Within PET-OMat-S (machine-learned potential), In<sub>3</sub>S<sub>4</sub> (P-43m, #215) is found to have a K<sub>0</sub> of 26 GPa.

Within MEAM (force field), Pt5Cu (P-62m) (+5.4% shear strain between [0001] and [1-100]) is found to have an E(ε) − E(0) of 7.208 meV/atom and a shear stress of 2.908 GPa.

Cd3Hg2ZnSe6 (P3m1) was studied in MACE-MPA-0 (machine-learned potential) (remark: without LO-TO splitting), where its maximum zone-center phonon frequency (no LO-TO splitting) equals 197 1/cm.

Measurements on TeO2 (alpha-TeO2 (paratellurite), P41212) find a smallest direct gap of 3.79 eV (powder, diffuse reflectance spectroscopy). Within GGA-PBEsol, gamma-TeO<sub>2</sub> is found to have a computed smallest valence-to-conduction band gap at the same k-point of 3.022 eV.

Within SevenNet-0 (machine-learned potential), MnWP<sub>2</sub> (P6<sub>3</sub>/mmc, #194) (remark: without LO-TO splitting) is found to have a maximum zone-center phonon frequency (no LO-TO splitting) of 395 1/cm.

BaIrGeO<sub>6</sub> (P312, #149) ((0001) biaxial strain, ε = +2%) was studied in GGA-PBEsol (remark: doubtful), where its E(ε) − E(0) equals 8.634 meV/atom and its average in-plane stress (tensile positive) equals 4.955 GPa.

Within SevenNet-l3i5 (machine-learned potential), ZrMoNi<sub>2</sub>Ge<sub>4</sub> (P4mm, #99) (remark: doubtful: it relaxed to a cell whose proportions differ from the given one's by over 8%) is found to have a C44 of 62.70 GPa, a ν<sub>H</sub> of 0.329, a longitudinal sound velocity v<sub>l</sub> (polycrystalline) of 5.104 km/s, a shear sound speed (polycrystalline) of 2.578 km/s and a θ<sub>D</sub> from elastic constants of 346.4 K.

Within rigid-ion Morse (force field), CaZrO<sub>3</sub> (R-3c, #167) (remark: without LO-TO splitting) is found to have a maximum zone-center phonon frequency (no LO-TO splitting) of 928 1/cm.

Within HSE, SrMg<sub>2</sub>Te<sub>3</sub> (P-3m1, #164) is found to have an onset energy of strong light absorption (abs. coeff. 10/μm) of 3.189 eV, a reflectivity R(λ = 589 nm) of 23.48 %, a 589 nm refractive index of 2.880, an optical constant k at λ = 589 nm of 0.000, a 193 nm refractive index of 1.702 and an optical constant k at λ = 193 nm of 2.460.

Within HSE, FeSbO<sub>4</sub> (I4<sub>1</sub>md, #109) (remark: doubtful: a missing or small moment may come from starting with too little spin, or none) is found to have a computed bandgap energy of 1.97 eV.

Sr3Ge2O7 (I4/mmm) (-1.5% uniaxial strain along [110]) was studied in HSE, where its computed bandgap energy equals 3.40 eV.

Mg<sub>2</sub>Y<sub>6</sub>N (Fm-3m, #225) (-2.4% biaxial strain in (001), no Poisson relaxation) was studied in r²SCAN, where its N(E) within ~0.2 eV of E<sub>F</sub> equals 0.801 states/eV per atom, its E(ε) − E(0) equals 12.56 meV/atom and its average in-plane stress (tensile positive) equals -3.278 GPa.